Calculated properties

Task: estimate the DFT-PBEsol result for SnMn$_3$C [#221] ((111)-plane biaxial strain: -2.4%) (remark: doubtful).
Answer: energy relative to the unstrained cell 18.64 meV/atom

Task: estimate the B3PW91 result for GeS$_2$ [#137].
Answer: computed band gap 2.50 eV
Experiment gives GeS2 (amorphous) an optical gap of 3.07 eV.

Task: estimate the PBE+D2 result for AlN [Fm-3m] (-1.6% biaxial strain in the (111) plane).
Answer: volume 8.0 Å³/atom
When unstrained AlN (P63mc) is measured, the volume is 10.43 Å³/atom (diffraction).

Q: What does DFT-PBEsol give for ordered PbS$_{0.75}$Se$_{0.25}$ [#166] ((0001)-plane biaxial strain: -1%)?
A: The lattice constant a is 4.163 Å, the lattice constant c is 41.64 Å, the density is 8.003 g/cm³, the mean distance to the nearest neighbour is 2.954 Å, the shortest distance from Se to its first shell of neighbours is 3.023 Å and the longest distance from Se to its first shell of neighbours is 3.023 Å.

Task: estimate the DFT-PBE result for MnHgSSe [#156] (in the HgZnSSe lattice) (remark: doubtful).
Answer: density of states within about 0.2 eV of the Fermi level 0.061 states/eV per atom and spin polarisation near the Fermi level 22.87 %

Task: estimate the HSE06@PBE result for NaK$_5$Se$_3$ [#189].
Answer: computed band gap 1.97 eV

Task: estimate the DFT-PBEsol result for coesite (SiO$_2$).
Answer: static permittivity 5.3
Experiment gives SiO2 (amorphous, fused silica) a static permittivity of 3.78.

Q: What does HSEsol give for a sheet of ZrMo2O8?
A: The computed band gap is 4.72 eV.